First-principles data

At the HSE12s+SOC level, Ti3SnO8 (P-43m) shows a mean atomic volume of 9.5 A^3/atom.
At the GGA-PBEsol level, C1 Nb2 O3 Zr2 (Cmmm, orthorhombic) shows a mean atomic volume of 11.4 A^3/atom.
At the PET-OMat-S (machine-learned potential) level, Co1 Fe2 Ir6 (P-31m, trigonal) (+4.5% (0001) biaxial strain) shows a mean atomic volume of 14.5 A^3/atom.
Experimentally, unstrained Au (Fm-3m) has a volume of 16.88 Å³/atom (293 K, diffraction). According to GGA-PBEsol, Au (uniaxially strained by -3% along [001]) (remark: doubtful: the k-mesh, or the interpolation on it, may be too coarse) has a mean atomic volume of 17.0 A^3/atom.
At the HISS level, Cu3 K1 P2 Rb2 (R-3m, rhombohedral) shows a mean atomic volume of 25.7 A^3/atom.
Experiment gives unstrained PtS (P42/mmc) a volume of 18.36 Å³/atom (diffraction). At the PET-OMat-S (machine-learned potential) level, cooperite (PtS) (-0.8% (110) biaxial strain) shows a mean atomic volume of 19.0 A^3/atom.
At the PET-OMAD-S (machine-learned potential) level, Ga1 Mg1 Pd2 (Fm-3m, cubic) shows a mean atomic volume of 14.7 A^3/atom.
At the r2SCAN+SOC level, ordered MgLaCuSi1.5Ge0.5 (C2, monoclinic) shows a mean atomic volume of 19.3 A^3/atom.
At the r2SCAN meta-GGA level, Cd2 Cu1 In1 Se4 (Cm, monoclinic) (-1% (010) biaxial strain) shows a mean atomic volume of 26.4 A^3/atom.
At the GGA-PBEsol level, Fr4Na4Te3Se (I4mm) shows a mean atomic volume of 38.5 A^3/atom.
According to GGA-PBEsol, Ni3 O6 Pt1 (R3, rhombohedral) (+1% (0001) biaxial strain) has a mean atomic volume of 9.6 A^3/atom.
At the PET-OMAD-S (machine-learned potential) level, As1 N3 Sc4 (Pm-3m, cubic) shows a mean atomic volume of 13.5 A^3/atom.
In the lab, WAlO4 (C2/m) shows a volume of 9.78 Å³/atom (diffraction). According to r2SCAN meta-GGA, WAlO4 (C2/m) has a mean atomic volume of 9.9 A^3/atom.
According to HSE06 hybrid DFT, ordered In0.5Al0.5P0.25Sb0.25As0.5 (Pm, monoclinic) has a mean atomic volume of 26.3 A^3/atom.
At the HISS level, Cs5 F1 H4 (C2/m, monoclinic) shows a mean atomic volume of 30.7 A^3/atom.
Measurements on ScN (Fm-3m) find a volume of 10.94 Å³/atom (diffraction). At the HSE06 hybrid DFT level, rock-salt ScN (Fm-3m) shows a mean atomic volume of 11.3 A^3/atom.